tetragonal Li2HgSiTe4 (I-42m, no. 121) / r2SCAN / E_f -0.55 eV per atom
tetragonal TbPtNiSi2 (P4/nmm, no. 129) / PBE / E_f -0.97 eV per atom
tetragonal Cs2AgTlCl6 (P4/mmm, no. 123) / PBEsol / E_f -1.26 eV per atom
trigonal VZr2Se6 (P-3m1, no. 164) / LDA / E_f -1.14 eV per atom
Cu3Pt (Fm-3m) / SevenNet-l3i5 (machine-learned potential) / E_f -0.08 eV per atom; vs expt.: Cu3Pt (Pm-3m): formation enthalpy = -0.112 eV per atom
cubic Hf4CN3 (Pm-3m, no. 221) / PBEsol / E_f -1.79 eV per atom
hexagonal La2HfN2S2 (P-6m2, no. 187) / r2SCAN+rVV10 (remark: doubtful: it includes the strain energy of another functional's geometry) / E_f -1.73 eV per atom
monoclinic GaAl3B2N6 (Cm, no. 8) / PBE (remark: doubtful: it includes the strain energy of another functional's geometry) / E_f -0.73 eV per atom
tetragonal YMnSi (P4/nmm, no. 129) / r2SCAN (remark: doubtful: it includes the strain energy of another functional's geometry) / E_f -0.60 eV per atom
tetragonal Cs2SnBrI5 (I4mm, no. 107) / PBEsol / E_f -1.18 eV per atom
cubic Na2PbClF6 (Fm-3m, no. 225) / PBEsol / E_f -1.69 eV per atom
monoclinic Sr2HfTaO6 (C2/m, no. 12) / PBEsol / E_f -3.23 eV per atom
trigonal SrMg2FeH8 (P-3m1, no. 164) / PET-OMat-S (machine-learned potential) / E_f -0.40 eV per atom
Pt5Se4 (P21/c) / r2SCAN / E_f -0.38 eV per atom; vs expt.: formation enthalpy = -242.7 kJ/mol (monoclinic, 298 K)
monoclinic Mg3Zn5O8 (Pm, no. 6) / PBE (remark: doubtful: it includes the strain energy of another functional's geometry) / E_f -1.86 eV per atom
cubic Laves phase MgZn2, R32 phase prior to relaxation / PBE / E_f -0.13 eV per atom; vs expt.: MgZn2 (MgZn2 type (C14), P63/mmc): formation enthalpy = -32.7 kJ/mol (298 K)
trigonal La2YLuO6 (P3m1, no. 156), ordering with P3m1 symmetry, 30% of pairs unlike / BLYP (remark: doubtful: it includes the strain energy of another functional's geometry) / E_f -3.61 eV per atom
trigonal Ir2Si3 (P-3m1, no. 164) / PBE / E_f -0.45 eV per atom
monoclinic Mg2CdZnTe4 (Pm, no. 6) / MACE-MPA-0 (machine-learned potential) / E_f -0.69 eV per atom
B19 AuCd (Pmma, no. 51) / PBE (remark: doubtful: it includes the strain energy of another functional's geometry) / E_f -0.17 eV per atom; vs expt.: AuCd (phase not stated): formation enthalpy = -9.28 kcal/mol (298.15 K)
orthorhombic CdSO4 (Cmcm, no. 63) / PBEsol / E_f -1.45 eV per atom; vs expt.: CdSO4 (Pmn21): formation enthalpy = -933.4 kJ/mol, or -1.612 eV/atom (single crystal, 298 K)
trigonal Hf2S3Te (P3m1, no. 156) / r2SCAN (remark: doubtful: it includes the strain energy of another functional's geometry) / E_f -1.59 eV per atom
orthorhombic P2S5 (Fdd2, no. 43) / PBEsol / E_f -0.07 eV per atom; vs expt.: P4S10 (P-1): formation enthalpy = -309 kJ/mol (298 K)
AgCu2In (P4/mmm) / PBE / E_f 0.05 eV per atom